Calculated properties

| crystal | symmetry | system | method | atomic volume [Å^3/atom] | expt. |
|---|---|---|---|---|---|
| intermetallic PtRhNiAl3 | No. 99 | - | r2SCAN | 13.1 | - |
| In6WO12 | R-3 | - | HSE06 | 12.3 | volume = 12.19 Å³/atom (diffraction) |
| CsAuS2 (cesium gold sulfide) | No. 63 | - | r2SCAN | 38.2 | - |
| La2Sc3Ga2N7 (lanthanum scandium gallium nitride) | No. 107 | - | PBEsol | 13.0 | - |
| ScInS3 (scandium indium sulfide) | No. 36 | - | LDA | 22.0 | - |
| intermetallic TaW7 | No. 12 | uniaxially strained by +1.6% along [100] | GFN1-xTB (tight binding) | 16.8 | - |
| PtS (platinum sulfide) | No. 131 | +0.75% (001) biaxial strain | PET-OMAD-S (machine-learned potential) | 18.4 | unstrained PtS (P42/mmc): volume = 18.36 Å³/atom (diffraction) |
| TiMoInC | P63mc | - | SevenNet-0 (machine-learned potential) | 15.0 | - |
| Heusler NbCo2Al | Fm-3m | - | SOGGA | 12.7 | - |
| Mg2Cd5STe6 | No. 8 | uniaxially strained by +1% along [010] | r2SCAN | 33.2 | - |
| intermetallic TaPd | No. 221 | - | SevenNet-0 (machine-learned potential) | 17.1 | - |
| Mg4ZnHgAs4 (magnesium zinc mercury arsenide) | No. 156 | - | PET-MAD-S 1.6+D3(BJ) (machine-learned potential) | 20.5 | - |
| Sc2PSe | No. 59 | +0.75% (001) biaxial strain | r2SCAN | 19.8 | - |
| Ag2HgGeSeTe3 | No. 39 | Cm ordered phase, 42% dissimilar pairs | r2SCAN | 30.8 | - |
| TaNb2WSe8 (tantalum niobium tungsten selenide) | No. 25 | - | rVV10 | 22.6 | - |
| intermetallic Cr3Hf4 | No. 139 | - | PBEsol | 16.7 | - |
| GaAl3P3Sb | No. 160 | - | PBEsol | 22.3 | - |
| SrHfSe3 (strontium hafnium selenide) | No. 140 | - | HSE06 | 26.6 | - |
| MnAu5 | Pmmn | - | SevenNet-0 (machine-learned potential) | 17.5 | - |
| MgTi2O4 | Fd-3m | - | r2SCAN | 10.9 | - |
| intermetallic La6CoSn2 | No. 189 | -1.5% (0001) biaxial strain | HSE06 | 30.5 | - |
| Mg2PtPd3 | Cmmm | - | PBEsol | 15.2 | - |
| W2O5 (tungsten oxide) | No. 15 | - | AM05 | 11.7 | - |
| SrPb2SnTe3S | No. 6 | - | PET-MAD-S 1.6 (machine-learned potential) | 33.7 | - |
| Hf2Nb3MoN6 (hafnium niobium molybdenum nitride) | No. 38 | - | r2SCAN | 10.8 | - |
| Ge6SiC | No. 156 | -3.6% (0001) biaxial strain | PET-OMat-S (machine-learned potential) | 19.2 | - |
| Hf3Pd4Si4 (hafnium palladium silicide) | No. 71 | - | PBEsol | 15.6 | - |
| C10H4Br4N2 | Cc | at 6 GPa | HSE06+D3(BJ) | 11.9 | C10H4Br4N2 (Cc) at ambient pressure: volume = 15.21 Å³/atom (110 K, diffraction) |
| Ti2Ag5 | I4/mmm | +0.75% uniaxial strain along [100] | PBEsol | 16.6 | - |
| CoCuAl2 | Imm2 | - | MACE-MPA-0 (machine-learned potential) | 12.8 | - |
| intermetallic CoNi3 | No. 139 | - | r2SCAN | 10.5 | - |
| SeBr3 | Cm | at 3 GPa | r²SCAN+D3(BJ) | 27.0 | - |